At the PBE level, BBi<sub>2</sub>In (space group R3m) shows a mean atomic volume of 28.0 Å³/atom.
According to GFN1-xTB (tight binding), Ge3Si5 (space group Cm) has a mean atomic volume of 22.8 Å³/atom.
At the PBE level, tin (space group Fm-3m) shows a mean atomic volume of 28.4 Å³/atom. Measurements on Sn (I41/amd) find a volume of 27.06 Å³/atom (298 K, diffraction).
At the r2SCAN level, rock-salt PbSe (space group Fm-3m) shows a mean atomic volume of 29.2 Å³/atom. When it is measured, the volume is 28.45 Å³/atom (120 K, diffraction).
At the PET-OMAD-S (machine-learned potential) level, Sn2GeSi5 (space group Cmm2) shows a mean atomic volume of 23.5 Å³/atom.
At the SevenNet-l3i5 (machine-learned potential) level, CdMnTe<sub>2</sub> (space group P4/mmm) (remark: not the ground state) shows a mean atomic volume of 26.9 Å³/atom.
According to PBE, Cd<sub>2</sub>MgO<sub>6</sub>Zn<sub>3</sub> (space group C222) has a mean atomic volume of 13.8 Å³/atom.
At the PBE level, TaTe<sub>4</sub>Y (space group P-6m2) (at 1.5 gigapascals) shows a mean atomic volume of 29.9 Å³/atom.